DFT results

GaSe (Fm-3m) / vdW-DF-C09 / calculated E<sub>g</sub>: 0.0 eV; vs measured: GaSe (P-6m2): band gap 2.0 eV (300 K)
TiVO4 (Cmmm), -3% uniaxial strain along [010] / WC / calculated E<sub>g</sub>: 0.0 eV
ordered Ge<sub>0.75</sub>Si<sub>0.25</sub> (No. 115), -1% axial strain in the [001] direction / PBE / calculated E<sub>g</sub>: 0.2 eV
SbB<sub>2</sub>As<sub>3</sub> (No. 187) / PBE+D3 / calculated E<sub>g</sub>: 0.0 eV